At the PBE0 level, SnSi9 in Cm shows a calculated largest E$_g$ near the Fermi energy of 1.135 eV and a calculated gap between the highest occupied and lowest unoccupied levels of 1.135 eV.
At the vdW-DF-cx level, a sheet of SnSb2Se2Te2 in R3m (1 layer) (remark: doubtful) shows a conduction band minimum below the vacuum level of 4.35 eV.
According to DFT (PBEsol), the scandium bismuth aluminum oxide Sc$_2$BiAlO$_6$ in R3 has a formation energy of -2.80 eV atom⁻¹.
When InGaS3 (P61) is measured, the band gap is 2.73 eV (imaging spectroscopic ellipsometry). At the hybrid DFT (HSE06) level, the indium gallium sulfide InGaS$_3$ in C2/m shows a calculated lowest direct bandgap of 1.935 eV.
According to LAK, the scandium indium aluminum oxide ScIn$_2$AlO$_6$ in R3 has an electron effective mass m* of 0.35 m_e.
According to DFT (r2SCAN), In on the Co site in cobalt chromium oxide CoCr$_2$O$_4$ in I4$_1$/amd (1/4 substitution) has a length of lattice vector a of 5.950 Å, a lattice constant c of 8.401 Å, a mean dopant–neighbour distance over the 4 closest atoms of 2.061 Å and a ΔV$_{atom}$/V$_{atom}$ of 3.144 %.
At the HSEsol level, ordered InGa$_{0.5}$Al$_{0.5}$O$_3$ in Cm shows a calculated largest E$_g$ near the Fermi energy of 3.343 eV and a calculated gap between the highest occupied and lowest unoccupied levels of 3.343 eV.
According to DFT (PBEsol), intermetallic LaPt$_5$ in P6/mmm has an electronic density of states near the Fermi level (within about 0.4 eV) of 0.642 states/eV per atom.
At the DFT (LDA) level, LaYI6 in R3 shows a K$_0$ of 11 GPa.
According to DFT (PBE), Tl$_2$As$_2$TiS$_6$ (10$\bar{1}$0) in P$\bar{3}$ (5.7 Å thick) has a conduction band minimum below the vacuum level of 3.92 eV.
At the LAK level, Ba3Zr2SnO9 in P-3m1 (remark: doubtful: it includes the strain energy of another functional's geometry) shows a formation energy of -3.30 eV atom⁻¹.
According to DFT (PBEsol), a neutral N interstitial in Zr2Al in I4/mcm (24-atom cell, Al-rich) (remark: doubtful: it includes the strain energy of another functional's geometry) has a ΔE$_f$ of -3.15 eV.
According to DFT (LDA), a neutral Ga vacancy (2-fold site) in RuGa3 in P42/mnm (32-atom cell, Ru-rich) has a ΔE$_f$ of 2.30 eV.
At the DFT (PBE) level, the (11$\bar{2}$0) facet of hafnium zirconium nitride Hf$_2$Zr$_2$N$_3$ in R3m (8.0 Å thick) shows an average nearest-neighbor distance ⟨d$_{NN}$⟩ of 2.144 Å, a z$_{max}$ − z$_{min}$ of the slab's atomic positions of 6.559 Å and a smallest interatomic separation of 2.034 Å.
According to MACE-MPA-0 (machine-learned potential), the (111) surface of L12 MnNi3 in Pm-3m (6.1 Å film) has a γ$_{surf}$ of 2.07 J/m2.
At the DFT (r2SCAN) level, intermetallic RuNiAl$_2$ in P4/mmm shows an electronic density of states near the Fermi level (within about 0.2 eV) of 0.325 states/eV per atom and a Fermi-surface average of v$_F$ of 5.579 10⁵ m/s.